Simulation summary

formula  symmetry  system  method  result  experiment
SeSn2Te2Zn  P-3m1  -  PET-OMAD-S (machine-learned potential)  B0 52 GPa  -
hafnium carbide  Fm-3m  in the TiC lattice  GGA-PBE  D(E) averaged from about 0.2 eV below to about 0.2 eV above EF 0.123 states/eV per atom  -
HfPtSi  F-43m  -  GGA-PBEsol  atomic volume 18.3 Å³/atom  HfPtSi (Pnma): volume 15.91 Å³/atom (diffraction)
Sc6Ni16Ge7  Fm-3m  -  GGA-PBE  total magnetic moment per atom 0.00 μB/atom  -
AuPdSn8  C222  -  MACE-MPA-0 (machine-learned potential)  B0 52 GPa  -
Ta4VC5  R-3m  -  GGA-PBE  calculated bandgap 0.00 eV  -
Al2AsGa4P5  Pmm2  at p = 2 GPa  GFN1-xTB (tight binding)  atomic volume 21.6 Å³/atom  -
Al2LaLuO6  R32  -  MACE-MPA-0+D3(BJ) (machine-learned potential)  atomic volume 10.4 Å³/atom  -